First-principles data

Within PBE, NaCl-type MgSe (ε = +1.5% along [110], all other strain components zero) is found to have a theoretical min. direct gap of 2.224 eV. Experiment gives unstrained MgSe (zinc blende, F-43m) a band gap of 4.05 eV (300 K).
baddeleyite-type HfO2 ((100) in-plane biaxial strain of -0.5%) was studied in PBE0, where its theoretical min. direct gap equals 6.351 eV. Measurements on unstrained HfO2 (monoclinic, P21/c) find a smallest direct gap of 5.61 eV (powder, 300 K, diffuse reflectance).
Within PBEsol, a sheet of GeSnI4 (-0.75% biaxial strain in its plane) is found to have a theoretical min. direct gap of 2.318 eV.
Within HSE06@PBE, Hf2SnGeO8 in Immm is found to have a theoretical min. direct gap of 3.838 eV.
Within PBE+D3, NaCuH2S2 in Pccm ((010) in-plane biaxial strain of +1%) is found to have a theoretical min. direct gap of 1.688 eV.
ordered Ga0.75Al0.25N in R-3m (in the Sc3AlN4 lattice) was studied in r2SCAN, where its theoretical min. direct gap equals 1.163 eV. In experiments on Ga0.75Al0.25N (alloy, P63mc), the band gap is 3.95 eV (film, 106 nm, 300 K, spectroscopic ellipsometry).
Within PBEsol, In2GaAlO6 in R3 (+1% biaxial strain in the (0001) plane) is found to have a theoretical min. direct gap of 2.250 eV.
Within LDA, Na8Ti3SnO12 (sodium titanium tin oxide) in C2 (pressurized to 8 GPa) is found to have a theoretical min. direct gap of 3.089 eV.
ordered Mg0.5Zn0.5O in P3m1 (ε = -3% along [0001], all other strain components zero) was studied in HSE06@PBE, where its theoretical min. direct gap equals 3.597 eV. Measurements on Mg0.5Zn0.5O (alloy, P63mc) find a band gap of 4.5 eV (film).
Within r2SCANh, GeSi2O6 in C222 (at 12 GPa) is found to have a theoretical min. direct gap of 6.113 eV.
Within GFN1-xTB (tight binding), SnSi4Ge5 in Cm (+0.75% uniaxial strain along [010]) is found to have a theoretical min. direct gap of 0.714 eV.
Mg5Se4Te in Imm2 was studied in HSE06, where its theoretical min. direct gap equals 2.858 eV.
ordered Mg0.25Zn0.75O in I-42m ((001) in-plane biaxial strain of -0.75%) was studied in GLLB-SC, where its theoretical min. direct gap equals 3.184 eV. In experiments on Mg0.25Zn0.75O (alloy, wurtzite, P63mc), the band gap is 3.8 eV (film, 300 K, optical absorption).
GaI3O9 in P63 was studied in HSE06@PBE, where its theoretical min. direct gap equals 4.728 eV. Experiment gives it a band gap of 3.94 eV (powder, optical measurement).
Within GLLB-SC, a sheet of BiSb3S6 (+1.6% biaxial strain in its plane) is found to have a theoretical min. direct gap of 1.677 eV.
Within LDA, ordered GeS0.5Se0.5 in Pmn21 (under +2.4% shear between [100] and [001]) is found to have a theoretical min. direct gap of 0.913 eV. As measured, unstrained GeS0.5Se0.5 (alloy, Pnma) has a smallest direct gap of 1.38 eV (polarised absorption and photoreflectance).